crystal & symmetry & system & method & remark & result & observed \\
\hline
CsRbH2BrCl3 & C2 & - & PET-OMat-S (machine-learned potential) & - & energy of formation -1.4 eV per atom & - \\
Pt$_7$Cu & Fm$\bar{3}$m & Cu-site Ge (GeCu), 1-in-4 replacement & PBEsol & doubtful & substitution energy -0.6 eV & - \\
CaRhN & P4$_2$/mmc & - & PBEsol & - & density of states within about 0.4 eV of the Fermi level 0.430 states/eV per atom & - \\
stannite Cu$_2$GeS$_4$Zn & I$\bar{4}$2m, #121 & substitutional Cr impurity at the Zn site, 1 in every 5 substituted & r²SCAN & - & net spin moment of the cell 4 μB; largest spin moment on one atom 3.447 μB & - \\
scheelite-type BaWO$_4$ & I4$_1$/a & W-site Ir (IrW), 1-in-4 replacement & mBEEF & doubtful: it includes the strain energy of another functional's geometry & substitution energy 8.5 eV & - \\
Ga$_2$Te$_5$ & C2/m & - & r2SCAN+D3(BJ) & - & hole mass (harmonic mean over directions) 0.296 m_e & - \\
Ta$_3$Nb$_2$Au & P4/mmm & neutral antisite Nb on the Ta sublattice (NbTa) (next to 4 Au, 4 Nb and 6 Ta), simulation box of 24 atoms & TPSS & - & density of states within about 0.4 eV of the Fermi level 0.981 states/eV per atom & - \\
Cu2TeBr6 & R-3 & sheet, 1 layer & TM & - & electron affinity 4.3 eV & - \\
tolbachite (CuCl$_2$) & - & - & rev-vdW-DF2 & - & density of states within about 0.2 eV of the Fermi level 0.430 states/eV per atom; mean Fermi velocity 1.684 10⁵ m/s; spin polarisation near the Fermi level -6.70 %; largest spin moment on one atom 0.450 μB & ordered moment 0.5 μB (for Cu, at 2 K, by neutron diffraction, on a powder) \\
CrMo3C2N2 & P3m1 & neutral Mo vacancy (next to 6 C), 32-atom cell & r²SCAN & - & density of states within about 0.4 eV of the Fermi level 0.293 states/eV per atom & - \\
MgCo$_3$O$_6$ & C2/m & Co-site Rh (RhCo) (site 1 of 2), 1-in-9 replacement & r²SCAN & - & substitution energy 1.4 eV & - \\
Ba$_2$ZrTiO$_6$ & Fm$\bar{3}$m & neutral interstitial Li atom (Li$_{i}$), simulation box of 40 atoms & r²SCAN & - & largest shift of a host atom 0.312 Å & - \\
Ag$_2$GaS$_3$ & Cc & (010) surface plane, t$_{film}$ = 6.0 Å & HSE06 & doubtful: it includes the strain energy of another functional's geometry & surface energy 0.5 J/m² & - \\
ThCr2Si2-type BaRh$_2$As$_2$ & I4/mmm & (101) surface plane, t$_{film}$ = 7.7 Å & r²SCAN & - & computed band gap 0.0 eV & - \\
Ir$_2$Rh & P4/mmm & neutral Rh vacancy (VRh), Ir-rich environment, 54 atoms per supercell & HSE06 & doubtful: it includes the strain energy of another functional's geometry & defect formation energy 2.6 eV & - \\
RuInO4 & P2/c & (001) surface, 10.4 Å film & PBEsol & not the ground state; doubtful & work function 5.5 eV & - \\
Mg$_9$InGa$_2$ & P4/mmm & Ga-site Ge (GeGa), 1-in-8 replacement & r²SCAN & - & density of states within about 0.4 eV of the Fermi level 0.372 states/eV per atom & - \\
BiInNi$_2$O$_6$ & R3 & neutral O vacancy (VO) (next to 2 Ni), simulation box of 40 atoms & r²SCAN & - & density of states within about 0.4 eV of the Fermi level 0.164 states/eV per atom; spin polarisation near the Fermi level 37.38 %; net spin moment of the cell 10 μB; largest spin moment on one atom 1.482 μB & - \\
Sc3Zr2Co2 & C2/m & - & r²SCAN & - & energy of formation -0.2 eV per atom & - \\
ZnTa$_2$O$_6$ & Imm2 & O-site N (NO) (site 2 of 3), 1-in-24 replacement & PBEsol & - & net spin moment of the cell 1 μB; largest spin moment on one atom 0.582 μB & - \\
Hf$_2$SnS$_4$Se$_2$ & Cm & 2D slab, thickness of 2 layers & r2SCAN+D3(BJ) & doubtful & electron affinity 5.4 eV & - \\
RuB & I4$_1$md & (110) surface plane, t$_{film}$ = 4.0 Å & optPBE-vdW & doubtful: it includes the strain energy of another functional's geometry & surface energy 3.1 J/m² & - \\
Fe$_3$Pt$_5$ & P2/m & Fe-site Ni (NiFe) (next to 2 Fe and 10 Pt), 1-in-12 replacement & r²SCAN & - & substitution energy 0.6 eV & - \\
Ba2H3I & P-3m1 & (11-20) surface, 4.4 Å film & PBEsol & - & electron affinity 1.4 eV & - \\
CmCl$_3$ & P6$_3$/m & (0001) surface plane, t$_{film}$ = 4.1 Å & HSE06 & - & electron affinity 2.6 eV & - \\
YRu$_4$P$_2$ & P4$_2$/mnm & Ru-site Fe (FeRu), 1-in-16 replacement & vdW-DF2 & doubtful: it includes the strain energy of another functional's geometry & substitution energy -0.1 eV & - \\
FeAl3Si2 & Pbcn & Os substituting for Fe, 1 in 4 & r2SCAN+rVV10 & - & substitution energy -0.8 eV & - \\
Ag2Zn8Ga & C2/m & - & PET-OMAD-S (machine-learned potential) & - & lowest optical phonon at the zone centre (negative if imaginary) 55.18 cm⁻¹ & - \\
Ag4CdGe2S7 & Cc & - & r²SCAN & - & energy of formation -0.4 eV per atom & - \\
MgPd4Sn2 & R-3m & (0001) surface, 14.5 Å film & HSE06 & - & computed band gap 0.0 eV & - \\
Rh$_5$Co & P$\bar{3}$m1 & (10$\bar{1}$0) surface plane, t$_{film}$ = 9.2 Å & AM05 & - & density of states within about 0.2 eV of the Fermi level 1.610 states/eV per atom; spin polarisation near the Fermi level -7.94 %; largest spin moment on one atom 1.790 μB & - \\
W$_2$MoSe$_2$Te$_4$ & P$\bar{6}$m2 & - & r²SCAN & - & computed widest gap near the Fermi level 0.241 eV; computed gap between filled and empty levels 0.241 eV & - \\